Calculated properties

Calculations on AlGa$_3$InP$_3$As$_2$ (C222) with HSE06 yield a calculated energy gap of 2.01 eV.
Calculations on Cu$_8$Li (C2/m) with HSE06 yield a calculated energy gap of 0.00 eV.
Calculations on a two-dimensional crystal of SnGeS$_3$ (P2$_1$/c) (1L) with sX-LDA yield a calculated energy gap of 2.32 eV. When bulk SnGeS3 (P21/c) is measured, the band gap is 2.23 eV.
With OFR2, we obtain for Ir$_3$NbRu$_6$Cu$_6$ (P3m1) a calculated energy gap of 0.00 eV.
Calculations on Zn$_2$WTi$_5$ (I4/mmm) with r2SCAN yield a calculated energy gap of 0.00 eV.
Calculations on MgGe2O5 (C2/c) with ωB97X yield a calculated energy gap of 9.59 eV.
Calculations on the (11-20) surface of MoGeO2 (R-3m) (8.4 Å film) with r2SCAN yield a calculated energy gap of 0.00 eV.
With PBEsol+DMFT, we obtain for a two-dimensional crystal of Mn$_2$SSe$_2$ (R-3m) (2-layer) a calculated energy gap of 0.00 eV.
With optB88-vdW, we obtain for a (010) slab of HgCu$_2$GeS$_3$Te (Cm) (t$_{film}$ = 4.0 Å) a calculated energy gap of 1.25 eV.
Calculations on a (10-10) slab of Ni$_3$CoNb$_2$ (P6$_3$/mmc) (t$_{film}$ = 8.2 Å) with r2SCAN yield a calculated energy gap of 0.00 eV.
With r2SCAN+rVV10, we obtain for the (100) surface of Ag2AlBO4 (I-4) (12.0 Å film) a calculated energy gap of 1.23 eV.
Calculations on TiVN (P4/nmm) with SCAN+rVV10 yield a calculated energy gap of 0.00 eV.
Calculations on Fe$_4$ZrSiGe (Cmmm) with rMS-RPBEl yield a calculated energy gap of 0.00 eV.
With HISS, we obtain for a (010) slab of ZnSnO$_3$ (zinc tin trioxide) (Pnc2) (t$_{film}$ = 7.8 Å) a calculated energy gap of 3.44 eV. In experiments on bulk ZnSnO3 (R-3), the band gap is 3.7 eV (powder, optical absorption).
Calculations on a (10-10) slab of AgBa$_2$ (P-3m1) (t$_{film}$ = 4.1 Å) with HSE06 yield a calculated energy gap of 0.00 eV.
Calculations on a (010) slab of Ag$_2$SiTe$_3$ (Cc) (t$_{film}$ = 13.3 Å) with HISS+SOC yield a calculated energy gap of 1.39 eV.